DFT results

crystal; space group; case; measured; theory; remark; result
Ti4VPd3; P4/mmm; -; -; PBEsol; -; volume per atom 15.0 Å3/atom
AgGa3As2Se2; P-4m2; -; -; HSE06; -; lowest ω_opt(Γ) (< 0 if imaginary) 36.84 1/cm
rhombohedral AlGeS; R3̄m; -; -; PET-OMat-S+D3(BJ) (machine-learned potential); -; volume per atom 21.8 Å3/atom
tetragonal Cs₂PoBrCl₅; I4mm; -; -; LDA; -; conduction-band effective mass 0.59 m_0
MgCdBe4Te6; P3m1; -; -; MS2; -; calculated minimum vertical band gap 2.118 eV
cubic CdMgPtSb; F4̄3m; -; -; r2SCAN; -; volume per atom 19.8 Å3/atom
rhombohedral ordered InAs₀.₈Sb₀.₂; R3m; [112̄0] axis strained uniaxially by -1.5%; -; r2SCAN; -; lowest ω_opt(Γ) (< 0 if imaginary) 28.16 1/cm
Ti2MoAlN2; Imm2; -; -; r2SCAN; -; density of electronic states g(E) within roughly 0.2 eV on either side of the Fermi level 0.628 states/eV per atom
alpha-cobalt; P6₃/mmc; [11̄00] axis strained uniaxially by +1%; -; PET-OMat-S (machine-learned potential); -; "E_strain 0.804 meV atom⁻¹; uniaxial tensile stress (negative in compression) 2.368 GPa"
trigonal HgSnGaF₆; P3; -; -; HSE06; -; density of electronic states g(E) within roughly 0.2 eV on either side of the Fermi level 0.295 states/eV per atom
monoclinic indium monotelluride; C2/m; -; InTe (tetragonal TlSe-type, I4/mcm): band gap = 0.4 eV (77 K, scanning tunnelling spectroscopy); r2SCAN+D3(BJ); -; calculated minimum vertical band gap 1.100 eV
trigonal SnSi₁₁; P3m1; at the lattice parameters of GeSi₁₁; -; r2SCAN; -; "average nearest-neighbor distance 2.346 angstrom; average of the 4 shortest interatomic distances from the Sn site 2.487 angstrom"
tetragonal Ag₃Al; I4/mmm; -; -; r2SCAN; -; "density of electronic states g(E) within roughly 0.2 eV on either side of the Fermi level 0.297 states/eV per atom; mean Fermi velocity ⟨v_F⟩ 12.03 10⁵ m/s; direction-averaged ω_p 8.754 eV; ω_p (basal plane) 8.879 eV; free-carrier plasma energy in the c direction 8.499 eV; direction-averaged ρλ 8.481 10⁻¹⁶ Ω m²"
TiAs2S6; R3; -; -; PET-OMAD-S+D3(BJ) (machine-learned potential); -; "C44 13.27 GPa; maximum phonon frequency at Γ (simulation cell) 410.3 1/cm; ν (Hill average) 0.125"
monoclinic KTlAg₄Nb₂S₈; Pm; -; -; vdW-DF-C09; -; hole effective mass (harmonic mean over directions) 1.160 m_0
MgZn4Te2Se3; Cm; -; -; PET-OMAD-S (machine-learned potential); -; ΔE_f -0.65 eV per atom
orthorhombic ordered Sn₀.₅Ge₂.₅C; Cmm2; under 8 GPa pressure; -; PBEsol; -; "lattice parameter along the a axis 6.487 angstrom; cell parameter along the b axis 7.671 angstrom; c-axis lattice parameter 5.292 angstrom; D_calc 6.380 g/cm3; average nearest-neighbor distance 2.112 angstrom; minimum first-shell coordination distance d_min of Ge 1.976 angstrom"
tetragonal LaFe₂Ge₂; I4/mmm; [100] axis strained uniaxially by -0.8%; -; PBEsol; -; volume per atom 16.6 Å3/atom
AgCo2Al3; P4/mmm; -; -; r2SCAN; -; ΔE_f -0.38 eV per atom
half-Heusler TiCoSb; F-43m; -; -; rSCAN; -; volume per atom 16.7 Å3/atom
HfRu2B2; I4/mmm; at 4 GPa; -; PET-MAD-S 1.6 (machine-learned potential); -; volume per atom 12.0 Å3/atom
hexagonal HfTaN₂; P6₃/mmc; -; -; PBEsol; -; bulk resistivity at room temperature 45.0 μΩ-cm
trigonal HfSnS₄; P3m1; -; -; HSE06+D3; -; "lattice parameter along the a axis 3.632 angstrom; c-axis lattice parameter 12.16 angstrom; D_calc 5.083 g/cm3; average nearest-neighbor distance 2.544 angstrom; minimum first-shell coordination distance d_min of S 2.536 angstrom; d_max from S to its first coordination shell 2.553 angstrom"
tetragonal CHN; -; under 6 GPa pressure; -; rVV10; -; lowest ω_opt(Γ) (< 0 if imaginary) 316.7 1/cm
tetragonal CoCuSn₂; I4̄m2; -; -; r2SCAN; doubtful; volume per atom 17.2 Å3/atom
monoclinic Cd₄S₂SeTe; C2/m; -; -; PET-OMat-S (machine-learned potential); -; bulk modulus K 58 GPa
orthorhombic In₅NP₃As; Imm2; [100] axis strained uniaxially by -3%; -; r2SCAN; -; "E_strain 6.755 meV atom⁻¹; uniaxial tensile stress (negative in compression) -3.013 GPa"
monoclinic Ca₂IrPdZn; Cm; -; -; optB88-vdW; -; density of electronic states g(E) within roughly 0.4 eV on either side of the Fermi level 0.379 states/eV per atom
monoclinic TaNb₂Mo₃; P2/m; -; -; r2SCAN+SOC; -; volume per atom 16.7 Å3/atom
Mn3ZnC; Pm-3m; -; saturation moment per atom = 0.948 μB (perovskite, ferromagnetic, per Mn atom); BLYP; -; total magnetic moment per atom 1.42 μB per atom
Rb2CrCl4; I4/mmm; -; -; PET-OMat-S (machine-learned potential); -; lowest ω_opt(Γ) (< 0 if imaginary) 50.46 1/cm
orthorhombic RbLi₂H₃; Immm; -; -; r2SCAN; -; ΔE_f -0.37 eV per atom